Computed values

ZrB$_{12}$ (zirconium dodecaboride) (Fm$\bar{3}$m, no. 225) / PBEsol / formation energy -0.2 eV per atom
ThRhAu (P4/nmm) / PBE / formation energy -0.8 eV per atom
Sn$_4$CoLa$_2$ (Amm2, no. 38) / r2SCAN+rVV10 / formation energy -0.6 eV per atom
CoAlSi (F-43m) / PBE / formation energy -0.4 eV per atom
BPO$_4$ (boron phosphate) (Pc, no. 7) / PBE0 / formation energy -2.4 eV per atom
BiCaBr$_2$ (R$\bar{3}$m, no. 166) / r2SCAN+rVV10 / formation energy -1.7 eV per atom
AuBaLiSbAs (P4/nmm, no. 129) / r2SCAN / formation energy -0.8 eV per atom
SrThN2 (R-3m) / r2SCAN+rVV10 / formation energy -1.6 eV per atom
Zn$_3$Pt$_4$PdMg$_2$ (Pmmm, no. 47) / r2SCAN / formation energy -0.7 eV per atom
KNi2Te3 (R-3m) / r2SCAN+rVV10 / formation energy -0.4 eV per atom
BaZrO$_3$ (barium zirconate) (I4/mcm, no. 140) / r2SCAN / formation energy -3.6 eV per atom [lab value: BaZrO3 (Pm-3m): formation enthalpy -1780 kJ/mol (298 K, Barin's thermochemical tables)]
Sn$_2$Tl$_2$Te$_3$ (R$\bar{3}$m, no. 166) / optB86b-vdW / formation energy -0.3 eV per atom
Hg$_4$BF$_5$ (P1, no. 1) / optB86b-vdW / formation energy -1.7 eV per atom
RhP3 (R-3c) / r2SCAN / formation energy -0.1 eV per atom
Li3MgCd2As3 (I-4m2) / r2SCAN+rVV10 / formation energy -0.7 eV per atom
BiAgSr$_2$Se$_4$ (Cmmm, no. 65) / r2SCAN+rVV10 / formation energy -1.3 eV per atom